Computed values

tetragonal Fr2PdBr4 in P4/mmm / r²SCAN+rVV10 / net magnetic moment 0.00 μB/atom
rhombohedral Cd4GaSbTe4 in R3m / r²SCAN+D3 / net magnetic moment 0.00 μB/atom
triclinic Li2Hf3O7 in P-1 / HSE06 / calculated band gap 6.30 eV
MgSO4·5H2O in P-1 / G0W0@r²SCAN / least direct gap by G0W0 from r2SCAN 9.46 eV / excess of the least direct gap over the band gap by G0W0 from r2SCAN 0.07 eV
orthorhombic Lu2O2Te in Pnma, NM calculation / r2SCAN / calculated least direct gap 2.41 eV
monoclinic nickel(III) fluoride in C2/m / r²SCAN+U / largest atomic moment 1.63 μB / magnetisation 0.19 T / lead of parallel spins over the best other order 7 meV per magnetic atom
KDy2NiO5 in C2/m / r²SCAN+U (remark: 4f levels left out) / calculated band gap 0.14 eV
orthorhombic CsCoO2 in P212121 / r²SCAN+U / largest atomic moment 2.68 μB / magnetisation 0.00 T / lead of parallel spins over the best other order -254 meV per magnetic atom; vs experiment: CsCoO2 (Cmce): ordered moment 2.628 μB (for Co, 300 K, neutron powder diffraction)
orthorhombic SrZnB2O5 in Ima2 / PBE / density 3.85 g/cm³ / energy above competing phases 74 meV/atom / cohesive energy 5.78 eV/atom
Cs3Li3As2 in P-62m / r2SCAN / net magnetic moment 0.00 μB/atom
antiperovskite Na3OCl / HSE06 / formation energy -1.50 eV/atom
spinel CoV2O4, double counting: fixed, kelvin: 600 / PBEsol+DMFT at 600 K with a fixed double counting / magnetic ions' share of the states at the poorer edge of the gap by DMFT, taken as 0 if there is no gap or a wide band sets it 0.0 %
rhombohedral NaLi2Pt2Zn3 in R3m / r2SCAN / formation energy -0.47 eV/atom
orthorhombic La4Mg2PdZn3 in Immm / r2SCAN / volume 26.4 Å³/atom
monoclinic TlCdO2Cl in C2/m / HSE06 / calculated least direct gap 0.95 eV / density 6.90 g/cm³ / energy above competing phases 117 meV/atom
hexagonal dirubidium peroxide in P62 / r2SCAN / formation energy -1.08 eV/atom; vs experiment: Rb2O2 (Immm): formation enthalpy -472 kJ/mol, or -1.223 eV/atom (298 K)